With DFT-r2SCAN, we obtain for monoclinic Mn$_{5}$Fe$_{7}$Pd$_{2}$Ni$_{2}$ (Pm, No. 6) an electronic density of states near the Fermi level (within about 0.4 eV) of 0.760 states/eV per atom, a spin polarization near the Fermi level of -49.76 % and a highest spin moment of any atom of 3.471 μB. With DFT-PBEsol, we obtain for a tetragonal CoAg$_{3}$Zn$_{4}$(110) slab (P4/mmm, No. 123) (6.0 Å slab) a γ$_{surf}$ of 1.36 J/m^2. With rev-vdW-DF2, we obtain for cubic Co$_{2}$FeSi (Fm$\bar{3}$m, No. 225) an electronic density of states near the Fermi level (within about 0.4 eV) of 1.164 states/eV per atom, a spin polarization near the Fermi level of -67.03 % and a highest spin moment of any atom of 2.665 μB. Experiment gives Co2FeSi (Fm-3m) an ordered moment of 2.6 μB (L2_1 full Heusler, for Fe, 300 K, XMCD at L2). Calculations on orthorhombic HfRuNiZn (Pmmm, No. 47) with DFT (LDA) (remark: doubtful: it includes the strain energy of another functional's geometry) yield a formation energy per atom of -0.46 eV per atom. Calculations on the point defect Pd$_{\mathrm{Ge}}$ in orthorhombic copper germanate (12.5% Pd-doped) with r2SCAN+rVV10 (remark: not the ground state; doubtful) yield an a-axis lattice constant of 8.154 Å, a unit-cell edge length b of 2.953 Å, a length of lattice vector c of 4.815 Å, an average distance from the dopant site to its 4 nearest neighbors of 2.018 Å and a relative change in volume per atom of -0.466 %. With DFT-HSE06, we obtain for the (010) surface of Ag2Cu3In (Cm) (9.1 Å film) an electronic density of states near the Fermi level (within about 0.2 eV) of 0.322 states/eV per atom. With DFT-r2SCAN, we obtain for V substituting for Cr in TiCr2Pt9 (P4/mmm) (1 in 8) an electronic density of states near the Fermi level (within about 0.4 eV) of 0.815 states/eV per atom, a spin polarization near the Fermi level of 44.36 %, a total magnetization of the cell of 22.47 μB and a highest spin moment of any atom of 3.344 μB. With DFT-r2SCAN, we obtain for monoclinic Hf$_{4}$Zr$_{2}$C$_{3}$O$_{2}$ (C2, No. 5) a calculated density of 10.88 g cm⁻³, an average nearest-neighbor distance of 2.255 Å, an a-axis lattice constant of 5.670 Å, a unit-cell edge length b of 9.796 Å, a length of lattice vector c of 5.634 Å and an angle between the a and c axes of the conventional cell of 109.8 degrees. With r2SCAN+rVV10, we obtain for hexagonal NiCu$_{15}$ (P$\bar{6}$m2, No. 187) an electronic density of states near the Fermi level (within about 0.4 eV) of 0.350 states/eV per atom. With BEEF-vdW, we obtain for an orthorhombic Mg$_{2}$Y$_{3}$Au$_{3}$Zn(010) slab (Amm2, No. 38) (6.5 Å slab) a workfunction of 3.42 eV. Calculations on the (001) surface of PtPd3Ag2 (P21/m) (8.4 Å film) with EV93 yield a workfunction of 4.11 eV. Calculations on trigonal MoZnInF$_{6}$ (P312, No. 149) with DFT-PBEsol yield a θ$_{D}$ from the mean sound velocity of 211.9 K.